Simulation summary

When monoclinic Sr₂Si₃O₈ in C2/m, monoclinic is calculated with RPA@r2SCAN, the formation enthalpy is -3.04 eV per atom. We ran CHGNet 0.3.0 (machine-learned potential) on rhombohedral CoIn₂PbO₆ in R3, rhombohedral and found that its cell volume per atom is 13.1 A^3/atom. We ran MACE-MPA-0 (machine-learned potential) on a sheet of As₂Se₃ (isotropic in-plane strain of +2.4%) and found that its lowest Γ-point phonon frequency excluding acoustic modes (imaginary reported as negative) is 32.30 cm-1. When orthorhombic Cu₂CdGeTe₄ in Ama2, orthorhombic is calculated with DFT-HSE06, the calculated smallest valence-to-conduction band gap at the same k-point is 0.440 eV. We ran revTPSS on cubic TaGe in P2₁3, cubic and found that its calculated band gap Eg is 0.00 eV. When orthorhombic In₇Pb₅ in Pmm2, orthorhombic is calculated with vdW-DF3-opt1, the calculated band gap Eg is 0.00 eV. We ran DFT (LDA) on rhombohedral NaAg₂YCl₆ in R3, rhombohedral (remark: doubtful) and found that its directionally averaged hole effective mass (harmonic mean) is 1.659 m_0. We ran PET-OMat-S (machine-learned potential) on trigonal B₄NAsSb₂ in P3m1, trigonal and found that its cell volume per atom is 14.4 A^3/atom. We ran DFT-PBEsol on monoclinic Cu₂HgSnSTe₃ in Cm, monoclinic and found that its formation enthalpy is -0.16 eV per atom. We ran r2SCAN+D3(BJ) on orthorhombic Nb₂WMoSe₈ in Pmm2, orthorhombic and found that its distance from Nb to its farthest first-shell neighbor is 2.581 Å. We ran WC on trigonal Hf₂Nb₂CN in P3m1, trigonal (lattice parameters set to Ti₂Nb₂CN values) and found that its DOS within ~0.2 eV of EF is 0.565 states/eV per atom. We ran PET-MAD-S 1.6 (machine-learned potential) on hexagonal Nb₄InGaC₂ in P-6m2, hexagonal and found that its cell volume per atom is 15.2 A^3/atom. We ran DFT-r2SCAN on orthorhombic NbFeNi in Pma2, orthorhombic and found that its DOS within ~0.4 eV of EF is 1.120 states/eV per atom, its spin polarisation of the electronic states near the Fermi level is 4.79 % and its maximum local spin moment is 2.697 μ_B. When tetragonal CaPb₂S₃ in I4/mmm, tetragonal is calculated with TASK, the directionally averaged hole effective mass (harmonic mean) is 0.240 m_0. We ran mBEEF on orthorhombic Sn₂Te in Cmcm, orthorhombic (remark: doubtful: it includes the strain energy of another functional's geometry) and found that its formation enthalpy is -0.05 eV per atom. We ran WC on cubic Sr₂FeZnO₆ in Fm-3m, cubic (at 3 gigapascals) and found that its net magnetic moment μ is 0.40 Bohr magnetons per atom. When rhombohedral MgLa₂SiO₆ in R-3, rhombohedral (-1.2% isotropic strain within the (0001) plane) is calculated with PET-OMat-S (machine-learned potential), the elastic strain energy is 3.435 meV atom⁻¹ and the mean in-plane normal stress in the tension-positive convention is -4.185 GPa. When orthorhombic Mg₃Cu₂O₅ in Immm, orthorhombic is calculated with DFT-PBEsol, the formation enthalpy is -1.68 eV per atom. When α-quartz SiO₂ in P3₂21, trigonal is calculated with non-SCC DFTB (tight binding), the cell volume per atom is 12.3 A^3/atom. Experimentally, SiO2 (P3221) has a volume of 12.56 Å³/atom (diffraction). We ran SevenNet-0 (machine-learned potential) on cubic Cs₂AgBiCl₆ (-1.5% isotropic strain within the (001) plane) and found that its cell volume per atom is 32.7 A^3/atom. Experiment gives unstrained Cs2AgBiCl6 (Fm-3m) a volume of 31.43 Å³/atom (293 K, diffraction). We ran DFT-r2SCAN on tetragonal V₂Pt₃ in I4/mmm, tetragonal and found that its DOS within ~0.2 eV of EF is 0.639 states/eV per atom. We ran GLLB-SC on ZrSi5N8 in F-43m (on the lattice of GeSi5N8) and found that its calculated smallest valence-to-conduction band gap at the same k-point is 6.321 eV. We ran MACE-MPA-0 (machine-learned potential) on trigonal BaRhO₆Br in P312, trigonal (lattice parameters set to BaRhO₆I values) and found that its bulk modulus is 60 GPa. When Co5Pd2Ni5 in C2/m is calculated with PET-OMat-S (machine-learned potential), the cell volume per atom is 11.6 A^3/atom.